Simulation summary

| compound | symmetry | case | theory | remark | result | measured |
|---|---|---|---|---|---|---|
| rhombohedral Sc2 Sn1 Te4 | R-3m | in the GeSc2Te4 lattice | HSE06 hybrid DFT | - | computed band gap 0.60 eV | - |
| Rb5CuSe3 | P-62m | +3% biaxial strain in the (11-20) plane | HSE06 hybrid DFT | - | computed smallest direct gap 1.253 eV | - |
| monoclinic Cs2 F4 I2 Pd1 | C2/m | +1% [010] uniaxial strain | HSE06@PBE | - | computed band gap 1.30 eV | - |
| MnCoNi2 | Pmmm | - | GGA-PBEsol | - | lattice constant a 2.462 Å; lattice constant b 3.505 Å; lattice constant c 4.941 Å; density 9.009 g/cm³; mean distance to the nearest neighbour 2.440 Å; shortest distance from Co to its first shell of neighbours 2.459 Å | - |
| tetragonal Bi2 Cu1 O4 | I4/mmm | - | PBE+D3(BJ) | doubtful | density of states within about 0.2 eV of the Fermi level 0.187 states/eV per atom | - |
| rhombohedral Ag1 La1 O2 | R-3m | - | GGA-PBEsol | - | volume 18.9 Å³ per atom | - |
| rhombohedral Na2 O6 Pt1 | R-3 | under 6 GPa | PET-OMat-S+D3(BJ) (machine-learned potential) | - | volume 10.6 Å³ per atom | - |
| hexagonal C1 In2 O1 | P-6m2 | - | DFT-LDA | - | volume 14.8 Å³ per atom | - |
| orthorhombic As1 Nb1 O4 | Pnna | - | GGA-PBEsol | - | computed band gap 2.34 eV | - |
| cubic Nb | Fm-3m | - | GGA-PBEsol | - | density of states within about 0.2 eV of the Fermi level 1.494 states/eV per atom; mean Fermi velocity 5.141 10⁵ m/s | - |
| monoclinic Ge4 Ni1 Pd1 Pt2 | Pm | - | PET-OMat-S (machine-learned potential) | - | formation energy -0.41 eV per atom | - |
| orthorhombic Hf1 Nb1 O8 Ti2 | Cmm2 | +1.5% shear, axes [100] and [001] | GGA-PBEsol | - | computed band gap 0.00 eV | - |
| hexagonal Ru1 Sn1 Ti1 | P63/mmc | - | r2SCAN meta-GGA | doubtful: it includes the strain energy of another functional's geometry | formation energy -0.39 eV per atom | - |
| orthorhombic Co5 Rh1 | Pmm2 | - | optB88-vdW | - | density of states within about 0.4 eV of the Fermi level 1.148 states/eV per atom; spin polarisation near the Fermi level -37.63 %; largest spin moment on one atom 1.769 μB | - |
| rock-salt BaO | Fm-3m | under 2 GPa | r2SCAN meta-GGA | - | hole mass (harmonic mean over directions) 1.001 m_e | - |
| tetragonal ordered RuGe0.5Si0.5 | P4/mmm | - | SCAN | - | density of states within about 0.2 eV of the Fermi level 0.129 states/eV per atom | - |
| Rb4CuAsBr3 | P-6m2 | - | GGA-PBEsol | - | density of states within about 0.2 eV of the Fermi level 0.254 states/eV per atom | - |
| trigonal Cd3 S1 Se1 Te1 | P3m1 | - | PBE+D3 | - | shear modulus (Hill average) 12.39 GPa; Young's modulus (Hill average) 34.23 GPa; elastic constant C11 68.61 GPa; elastic constant C12 39.69 GPa; elastic constant C13 34.95 GPa; elastic constant C33 76.51 GPa | - |
| cubic Ag3 Zn1 | Pm-3m | in the Hg3Zn lattice | GGA-PBEsol | - | mean distance to the nearest neighbour 3.092 Å; mean distance from the Ag site to its 12 nearest neighbours 3.092 Å | - |
| monoclinic ordered Zr0.5Ti0.5O2 | Cm | +0.8% [010] uniaxial strain | DFT-LDA | doubtful | hole mass (harmonic mean over directions) 6.438 m_e | - |
| γ-Si3N4 | Fd-3m | - | PBE+D3(BJ) | doubtful: it includes the strain energy of another functional's geometry | energy relative to the I-43d structure 3.27 meV/atom | - |
| alpha-WO3 | P4/ncc | +1.5% biaxial strain parallel to (100) | GGA-PBE | - | volume 14.6 Å³ per atom | unstrained WO3 (P4/ncc): volume = 13.74 Å³/atom (diffraction) |
| orthorhombic Pt1 Si1 Ti1 | Pnma | -1.2% biaxial strain parallel to (100) | r2SCAN meta-GGA | - | longest distance from Ti to its first shell of neighbours 3.401 Å; strain normal to the (100) plane 1.107 % | - |
| Ba2LaNbS6 | C2/m | -0.8% biaxial strain in the (001) plane | WC | doubtful | hole mass (harmonic mean over directions) 1.461 m_e | - |
| trigonal Ge3 Si2 Sn1 | P3m1 | under 2 GPa | GGA-PBE | - | volume 23.8 Å³ per atom | - |
| orthorhombic O1 Sn1 | Pmn21 | - | r2SCAN meta-GGA | doubtful: it includes the strain energy of another functional's geometry | energy relative to the Cmc21 structure -63.93 meV/atom | - |
| tetragonal Mg4 S1 Se1 Te2 | P-42m | -0.5% biaxial strain parallel to (001) | MACE-MPA-0 (machine-learned potential) | - | energy relative to the unstrained cell 0.216 meV/atom; mean in-plane stress, positive in tension -0.235 GPa | - |
| hexagonal Ag1 Au1 In1 | P63/mmc | in the AuNiIn lattice | GGA-PBEsol | - | mean distance to the nearest neighbour 2.629 Å; mean distance from the Ag site to its 11 nearest neighbours 2.790 Å | - |
| rhombohedral Ba1 Eu2 O6 W1 | R-3 | - | PBE+U | - | largest spin moment on one atom 6.720 μB | - |
| tetragonal N1 Ta1 Zr1 | P4/nmm | - | GGA-PBEsol | - | formation energy -0.88 eV per atom | - |
| monoclinic Au1 Bi1 Co2 | P21 | under 4 GPa | GGA-PBE | - | lattice constant a 4.858 Å; lattice constant b 5.240 Å; lattice constant c 5.238 Å; density 13.17 g/cm³; mean distance to the nearest neighbour 2.516 Å; mean distance from the Au site to its 13 nearest neighbours 2.989 Å | - |
| GaAlN2 | P3m1 | - | GLLB-SC | - | electron effective mass 0.31 electron masses | - |